Computed values

With DFT (PBEsol), we obtain for TlCuSe2 [I-42d] a mean atomic volume of 25.1 Å³/atom. In experiments on it, the volume is 24.81 Å³/atom (diffraction).

With DFT (r2SCAN), we obtain for tetragonal Ga₄CuMn₅ [P4/mmm] a mean atomic volume of 14.1 Å³/atom.